{"compound": "Ir2InGa", "space_group": "P4/mmm", "method": "hybrid DFT (HSE06)", "volume [Å³/atom]": 15.2}
{"compound": "ZnCN2", "space_group": "R-3m", "method": "DFT (r2SCAN)", "volume [Å³/atom]": 10.6, "experiment": "ZnCN2 (I-42d): volume 13.16 Å³/atom (293 K, diffraction)"}
{"compound": "orthorhombic ZrTa3Ge2", "space_group": "Fmm2", "method": "SOGGA", "volume [Å³/atom]": 17.0}
{"compound": "cubic In3TaS4", "space_group": "I-43m", "method": "DFT-LDA", "volume [Å³/atom]": 24.8}
{"compound": "rhombohedral ordered Sc0.625Ga0.375N", "space_group": "R-3m", "method": "hybrid DFT (HSE06)", "volume [Å³/atom]": 10.5}
{"compound": "monoclinic Li2CdSnTeSe3", "space_group": "Cm", "method": "DFT (PBEsol)", "volume [Å³/atom]": 27.0}
{"compound": "tetragonal Si7C", "space_group": "P-4m2", "system": "(001) biaxial strain, ε = +0.5%", "method": "DFT (r2SCAN)", "volume [Å³/atom]": 17.5}
{"compound": "beta-oxalic acid (C2H2O4)", "system": "at p = 2 GPa", "method": "rVV10", "volume [Å³/atom]": 8.6, "experiment": "C2H2O4 (P21/c) at ambient pressure: volume 9.70 Å³/atom (228 K, diffraction)"}
{"compound": "orthorhombic K2PbBiSb", "space_group": "Ima2", "method": "HISS", "volume [Å³/atom]": 43.1}
{"compound": "cubic BaMoO3", "system": "uniaxial strain ∥ [001]: -1%", "method": "LAK", "volume [Å³/atom]": 13.6}
{"compound": "TaIr7", "space_group": "Fm-3m", "method": "hybrid DFT (HSE06)", "volume [Å³/atom]": 14.3}
{"compound": "β-PtO2", "space_group": "Pnnm", "system": "uniaxial strain ∥ [001]: -1.5%", "method": "WC", "volume [Å³/atom]": 10.6}
{"compound": "rhombohedral TiSnPtS6", "space_group": "R3", "system": "at p = 8 GPa", "method": "rev-vdW-DF2", "volume [Å³/atom]": 18.0}
{"compound": "orthorhombic Ca2NiAuIn4", "space_group": "Amm2", "method": "DFT (PBEsol)", "volume [Å³/atom]": 22.0}
{"compound": "rhombohedral BaSnTe2", "space_group": "R-3m", "method": "PET-MAD-S 1.6 (machine-learned potential)", "volume [Å³/atom]": 38.1}
{"compound": "GaAl2As3", "space_group": "Cmc21", "method": "DFT (PBEsol)", "volume [Å³/atom]": 22.8}